PET-OMat-S (machine-learned potential) predicts that α-NaFeO2-type SrHfN<sub>2</sub> [R-3m] has an atomic volume of 14.4 Å^3/atom.
optB88-vdW predicts that ScGaO<sub>3</sub> [Pm-3m] has an atomic volume of 10.9 Å^3/atom.
rigid-ion Morse (force field) gives CoNiO<sub>2</sub> [R-3m] (uniaxial [0001] strain of +0.75%) (remark: doubtful: it relaxed to a cell whose proportions differ from the given one's by over 8%) an atomic volume of 9.4 Å^3/atom.
PET-OMat-S (machine-learned potential) gives Ge5Si2C [P3m1] an atomic volume of 19.9 Å^3/atom.
PBEsol gives InGaSe<sub>3</sub> [C2/m] an atomic volume of 27.3 Å^3/atom.
non-SCC DFTB (tight binding) predicts that SiO<sub>2</sub> [Ima2] ((001) in-plane biaxial strain of -1.6%) has an atomic volume of 16.2 Å^3/atom. In experiments on unstrained SiO2 (P3221), the volume is 12.54 Å³/atom (diffraction).
PBEsol predicts that ordered NbAs<sub>0.25</sub>P<sub>0.75</sub> [Pmm2] has an atomic volume of 15.9 Å^3/atom.
PBE predicts that ordered PbHf<sub>0.5</sub>Ti<sub>0.5</sub>O<sub>3</sub> [Pmm2] ((001) in-plane biaxial strain of +0.8%) has an atomic volume of 13.9 Å^3/atom.
PBEsol+D3 gives trigonal Te [P3<sub>2</sub>21] an atomic volume of 31.1 Å^3/atom. Experimentally, it has a volume of 34.00 Å³/atom (diffraction).
PET-OMat-S+D3(BJ) (machine-learned potential) predicts that ordered Mg<sub>0.5</sub>Zn<sub>0.5</sub>O [P4/mmm] ((001) in-plane biaxial strain of +1.5%) has an atomic volume of 9.8 Å^3/atom.
PET-OMAD-S (machine-learned potential) predicts that Ga<sub>6</sub>P<sub>5</sub>As [C222] has an atomic volume of 20.5 Å^3/atom.
SCAN predicts that TiSi [Fm-3m] has an atomic volume of 16.4 Å^3/atom.